Computed values

[PBEsol] HgIn₄Sb₄S [R3m, rhombohedral]: lowest ω_opt(Γ) (< 0 if imaginary) = 16.52 cm-1
[WC] antiperovskite Lu₃AlC: density of states within about 0.2 eV of the Fermi energy = 0.194 states/eV per atom
[PET-OMat-S (machine-learned potential)] Zr₄Co₄ZnAg [C2/m, monoclinic]: S-wave velocity of the polycrystalline material = 2.032 km s⁻¹, Debye characteristic temperature from elastic data = 270.0 K
[PBEsol] LaPd₂Al [Pmmn, orthorhombic]: calculated electronic band gap = 0.00 eV
[WC] TiRuCN [I-4m2, tetragonal]: density of states within about 0.2 eV of the Fermi energy = 0.704 states/eV per atom
[RPA@r²SCAN] cubic GeTe (remark: doubtful: it includes the strain energy of another functional's geometry): energy per atom referenced to the R3m structure = 48.36 meV/atom
[r2SCAN] WRuCoIr [Pmmm]: mean atomic volume = 13.4 A^3/atom
[PET-OMAD-S (machine-learned potential)] GaAlO₃ [R3c, rhombohedral]: bulk modulus = 224 GPa
[r2SCAN] LaInOSe₂ [Aem2, orthorhombic]: a-axis lattice constant = 13.41 Å, lattice parameter b = 5.832 Å, c = 5.928 Å, density ρ = 6.126 g cm⁻³, average nearest-neighbor distance = 2.490 Å
[PBEsol] Cr₂FeCoAl₈ [I4/mmm, tetragonal] (remark: not the ground state): S-wave velocity of the polycrystalline material = 4.240 km s⁻¹, Debye characteristic temperature from elastic data = 593.7 K
[r2SCAN] Mg4Al [Immm]: bulk modulus = 46 GPa
[r2SCAN] M-YTaO₄ (remark: without LO-TO splitting): highest phonon wavenumber at q = 0 (without LO–TO splitting) = 820 cm-1 [observed: highest zone-centre phonon 825 cm⁻¹ (powder, Raman at room temperature)]